{"formula": "Mg6MnAs2", "sg": "P-62m", "case": "+0.75% uniaxial strain along [0001]", "xc": "TM", "volume [Å³ per atom]": 19.5}
{"formula": "Ni7Mo6", "sg": "R-3m", "case": "+3% strain applied along the [1-100] axis", "xc": "DFT-PBEsol", "volume [Å³ per atom]": 12.6}
{"formula": "VSi2C3", "sg": "Cm", "xc": "DFT-r2SCAN", "volume [Å³ per atom]": 10.8}
{"formula": "PdLa2As2", "sg": "P6_3/mmc", "case": "(0001) biaxial strain, ε = +3%", "xc": "DFT-PBEsol", "volume [Å³ per atom]": 25.2}
{"formula": "Ag2ScO4", "sg": "I4_1/a", "xc": "PET-MAD-S 1.6 (machine-learned potential)", "volume [Å³ per atom]": 11.5}
{"formula": "α-PdTi", "case": "-3.6% strain applied along the [100] axis", "xc": "DFT-PBEsol", "volume [Å³ per atom]": 14.9, "experiment": "unstrained PdTi (Pm-3m): volume 16.08 Å³/atom (diffraction)"}
{"formula": "TaSnSe4", "sg": "P-3m1", "xc": "r2SCAN+D3(BJ)", "volume [Å³ per atom]": 24.1}
{"formula": "Sc2O3", "sg": "Pbcn", "xc": "DFT-HSE06", "volume [Å³ per atom]": 11.3, "experiment": "Sc2O3 (Ia-3): volume 11.96 Å³/atom (diffraction)"}
{"formula": "BiAs3Se6", "sg": "P21/m", "case": "-1.5% biaxial strain in the (001) plane", "xc": "DFT-PBEsol", "remark": "doubtful: it relaxed to a cell whose proportions differ from the given one's by over 8%", "volume [Å³ per atom]": 24.3}
{"formula": "SnPbO3", "sg": "R-3", "xc": "PET-MAD-S 1.6 (machine-learned potential)", "remark": "doubtful: it relaxed to a cell whose proportions differ from the given one's by over 8%", "volume [Å³ per atom]": 17.5, "experiment": "SnPbO3 (Fd-3m): volume 15.39 Å³/atom (diffraction)"}
{"formula": "Pb2TiO4", "sg": "I4/mmm", "case": "at 12 GPa", "xc": "MACE-MPA-0 (machine-learned potential)", "volume [Å³ per atom]": 13.4}
{"formula": "Pd6ZnTa", "sg": "P-6m2", "xc": "DFT-r2SCAN", "volume [Å³ per atom]": 14.9}
{"formula": "Tl4SSe", "sg": "C2/m", "xc": "rVV10", "volume [Å³ per atom]": 32.3}
{"formula": "Y4SbTe3S", "sg": "Cm", "xc": "DFT-r2SCAN", "volume [Å³ per atom]": 30.6}
{"formula": "InNi2Nb2", "sg": "P4/mbm", "xc": "MACE-MPA-0 (machine-learned potential)", "volume [Å³ per atom]": 15.7}
{"formula": "Al2In6Ba", "sg": "P4/mmm", "xc": "DFT (LDA)", "volume [Å³ per atom]": 25.0}
{"formula": "Pt9Zr2Mg", "sg": "P4/mmm", "case": "(110) biaxial strain, ε = -1%", "xc": "DFT-r2SCAN", "volume [Å³ per atom]": 15.7}
{"formula": "TiHf2N", "sg": "Cmmm", "xc": "DFT-PBEsol", "volume [Å³ per atom]": 16.1}
{"formula": "Pt4WMo", "sg": "C2/m", "case": "(100) biaxial strain, ε = +0.8%", "xc": "PET-MAD-S 1.6 (machine-learned potential)", "volume [Å³ per atom]": 15.3}
{"formula": "Sn6H16O4P2", "sg": "P-1", "case": "(100) biaxial strain, ε = -0.75%", "xc": "rVV10", "remark": "doubtful: it relaxed to a cell whose proportions differ from the given one's by over 8%", "volume [Å³ per atom]": 15.0}
{"formula": "Zn2AuPd5Ca8", "sg": "Fmm2", "case": "ordered Fmm2 structure with 33% unlike-atom pairs", "xc": "DFT-PBEsol", "volume [Å³ per atom]": 23.6}
{"formula": "Ga5NiLu", "sg": "P4/mmm", "case": "(001) biaxial strain, ε = +3%", "xc": "DFT-PBEsol", "volume [Å³ per atom]": 17.0}
{"formula": "YTiAu6", "sg": "P1", "case": "P1 order with 50% unlike pairs", "xc": "DFT-PBEsol", "volume [Å³ per atom]": 17.8}
{"formula": "SnZnGePAs", "sg": "P1", "case": "(001) biaxial strain, ε = +1%", "xc": "DFT-r2SCAN", "volume [Å³ per atom]": 22.3}